half-Heusler NiSbSc by CHGNet 0.3.0 (machine-learned potential) -> K$_{0}$ 75 GPa
Br$_{3}$La$_{3}$Mn [No. 221] by GGA-PBEsol (remark: not the ground state) -> net spin moment 0.4 μ_B/atom
ordered In$_{0.5}$Ga$_{0.5}$Se [No. 160] by SevenNet-0+D3(BJ) (machine-learned potential) -> shear modulus (VRH average) 13.99 GPa, Young's modulus (Voigt–Reuss–Hill average) 36.45 GPa, single-crystal elastic constant C11 69.31 GPa, single-crystal elastic constant C12 29.24 GPa, single-crystal elastic constant C13 12.33 GPa, single-crystal elastic constant C33 44.27 GPa
HfO$_{2}$PbS [No. 123], external pressure of 7.5 GPa by TASK -> calculated energy gap 2.3 eV
Nb [Fm-3m] by optB88-vdW -> cell volume per atom 19 Å³ per atom [expt.: Nb (Im-3m): volume = 17.98 Å³/atom (diffraction)]
CuMn$_{2}$NiSb$_{2}$ [No. 160], [0001] axis strained by +1.6%, remaining dimensions unchanged by GGA-PBE -> net spin moment 1.5 μ_B/atom
Ge2Si [P3m1], -0.75% uniaxial strain along [11-20] by GGA-PBEsol -> average strain perpendicular to the loading direction 0.155 %
face-centered cubic elemental silver by r²SCAN -> cell volume per atom 17 Å³ per atom [expt.: volume = 17.05 Å³/atom (293 K, diffraction)]
Mg$_{4}$O$_{8}$SnTi [No. 216], strained +1.5% in shear between [110] and [001] by rigid-ion Morse (force field) -> strain energy per atom 0.702 meV/atom, shearing stress (τ) 1.340 GPa
CrAlO2Cl2 [Pmm2], +1.5% uniaxial strain along [010] by LDA+U -> maximum local spin moment 2.889 μB, strain energy per atom 2.349 meV/atom, axial stress under uniaxial loading (tensile positive) 3.387 GPa
LiCs3BrICl2 [P4/mmm] by r²SCAN -> calculated energy gap 4.1 eV
NaAgTaNbO6 [R3] by GGA-PBEsol -> m$_{e}$* 1.82 m_0
LaLu$_{2}$O$_{6}$Sc [No. 156] by GGA-PBE (remark: doubtful) -> hole effective mass (harmonic mean over directions) 1.329 m_0
Al$_{2}$PbS$_{4}$ [No. 66], biaxially strained by +2% in the (001) plane, cell otherwise fixed by DFT-LDA -> calculated lowest direct bandgap 2.338 eV
Si$_{4}$TaTi [No. 38] by GGA-PBEsol -> E$_{form}$ -0.5 eV atom⁻¹
CHfNW [No. 123] by PET-MAD-S 1.6 (machine-learned potential) (remark: without LO-TO splitting) -> highest Γ-point phonon frequency 573 cm^-1